{"compound": "CdSiH3F3", "space_group": "Pmmm, #47", "method": "DFT-PBE", "remark": "doubtful: it includes the strain energy of another functional's geometry", "ΔH_f [eV/atom]": -1.2}
{"compound": "ordered Hf0.5Zr0.5C", "space_group": "P4/mmm, #123", "system": "-3.6% uniaxial strain along [001], other dimensions held", "method": "PET-MAD-S 1.6 (machine-learned potential)", "remark": "without LO-TO splitting", "highest Γ-point phonon frequency [1/cm]": 614}
{"compound": "rock-salt MgS", "space_group": "Fm-3m", "experiment": "volume 17.61 Å³/atom (diffraction)", "method": "PBE+SOC", "volume per atom [Å3/atom]": 18}
{"compound": "La2ZnSiO6", "space_group": "P4/mmm, #123", "method": "DFT-PBEsol", "remark": "doubtful", "hole conductivity effective mass (directional harmonic mean) [m_0]": 0.650}